We ran r²SCAN on PtAs2 (space group C2/c, #15) and found that its CBM effective mass is 0.18 m0. When Zn2SnS4 (space group I-4) (on the lattice of Zn2SnSe4) is calculated with PBEsol, the calculated E_g^dir is 1.178 eV. When Cu2GaAlO4 (space group Pmma, #51) is calculated with PBEsol, the lowest Γ-point phonon frequency excluding acoustic modes (imaginary reported as negative) is 61.18 1/cm, the orientationally averaged electronic relative permittivity ε_r,∞ is 5.874 and the mean long-wavelength refractive index is 2.424. When FrRb2H3 (space group P-3m1, #164) is calculated with HSE06, the calculated electronic band gap is 3.29 eV. When In3AlP3Sb (space group R3m, #160) (+2.25% shear, axes [0001] and [11-20]) is calculated with PET-OMat-S (machine-learned potential), the total energy per atom referenced to zero strain is 1.081 meV atom⁻¹ and the shear stress σ_s is 0.562 GPa. When Al2SbBi (space group P-4m2, #115) is calculated with HSE06, the calculated E_g^dir is 1.133 eV. When CdHg3Se2STe (space group Cm, #8) is calculated with r²SCAN (remark: without LO-TO splitting), the top zone-centre optical mode is 244 1/cm. We ran LDA on Ti2Ir2BiSb (space group P-4m2, #115) and found that its K_0 is 171 GPa. When MgCd5S6 (space group P3m1, #156) is calculated with HSE06, the calculated electronic band gap is 2.39 eV. We ran rigid-ion Morse (force field) on MnNiO2 (space group Cmmm) (remark: doubtful; without LO-TO splitting) and found that its top zone-centre optical mode is 692 1/cm. We ran PBEsol on MnPSe (space group Pmn21, #31) and found that its Voigt–Reuss–Hill shear modulus is 137.6 GPa, its Young's modulus E in the Hill approximation is 321.4 GPa, its ν_VRH is 0.168, its longitudinal sound speed in the polycrystalline material is 7.286 km/s and its v_t (polycrystal) is 4.602 km/s. We ran HSE06 on Sn3Si5 (space group P-43m) and found that its K_0 is 72 GPa. When BaPtAs2O8 (space group C2/m, #12) is calculated with PBEsol, the θ_D from elastic constants is 308.5 K. When Ga2Al3N3P2 (space group R3m) (at 5 GPa) is calculated with r2SCAN+SOC, the calculated electronic band gap is 0.00 eV. When Cd4SSeTe2 (space group P3m1, #156) is calculated with HSE06, the calculated electronic band gap is 0.97 eV. We ran HSE06 on chalcopyrite MgGeP2 ((100) in-plane biaxial strain of +2%) (remark: without LO-TO splitting) and found that its top zone-centre optical mode is 383 1/cm. When Hf3PdAg2 (space group P4/mmm, #123) is calculated with TM, the volume is 18.6 Å3/atom. We ran TM on Ir4CuAl3 (space group P4/mmm, #123) and found that its calculated electronic band gap is 0.00 eV. When TiNi2Al3 (space group P-3m1, #164) is calculated with HSE03, the DOS within ~0.2 eV of E_F is 0.421 states/eV per atom. When RbGeH3 (space group P21/m, #11) is calculated with HSE06, the formation energy is -0.15 eV/atom. When Ga5P4Sb (space group I-4m2, #119) is calculated with PET-OMat-S (machine-learned potential), the K_0 is 66 GPa. When Sn2PtS4Se2 (space group P3m1, #156) is calculated with rVV10, the volume is 23.0 Å3/atom. We ran DD-RSH-CAM+SOC on orthorhombic Bi2SiO5 (space group Cmc21, #36) and found that its calculated E_g^dir is 4.674 eV. When Y6PdPtAg4 (space group I4/mmm, #139) is calculated with r²SCAN, the DOS within ~0.4 eV of E_F is 0.661 states/eV per atom, the frequency of the highest optical mode at Γ in the computed cell is 169.2 1/cm and the alloy formation enthalpy from the P4/mmm parent compounds Y3PdAg2 and Y3PtAg2 is -2.677 meV atom⁻¹. We ran PBEsol on TaRhRu2 (space group I-4m2, #119) (lattice parameters set to TaRhCu2 values) and found that its basal-plane ρλ is 6.298 10⁻¹⁶ Ω m² and its out-of-plane (c-axis) ρλ product is 6.869 10⁻¹⁶ Ω m². When CuInS2 (space group R3m, #160) is calculated with PET-OMAD-S (machine-learned potential) (remark: without LO-TO splitting), the top zone-centre optical mode is 335 1/cm. As measured, CuInS2 (I-42d) has a highest zone-centre phonon of 328 cm⁻¹ (infrared spectroscopy). When Ta2TiWC2 (space group P3m1, #156) is calculated with MS-B86bl, the volume is 13.2 Å3/atom. We ran PET-OMat-S (machine-learned potential) on TaFeNiAl (space group F-43m, #216) and found that its longitudinal sound speed in the polycrystalline material is 5.245 km/s, its v_t (polycrystal) is 2.614 km/s and its θ_D from elastic constants is 369.0 K. We ran r2SCAN+SOC on chalcopyrite AuInTe2 (remark: doubtful: the gap is so narrow that the bands may be crossed or inverted) and found that its calculated E_g^dir is 0.027 eV. When MgNi2Al (space group Fm-3m, #225) is calculated with AM05, the volume is 12.6 Å3/atom. When Hg7Se6Te (space group R3m, #160) is calculated with LDA (remark: doubtful: it includes the strain energy of another functional's geometry), the formation energy is -0.17 eV/atom. We ran HSE06 on SnHgS2 (space group R-3m, #166) (remark: doubtful: it relaxed to a cell whose proportions differ from the given one's by over 8%) and found that its volume is 28.6 Å3/atom.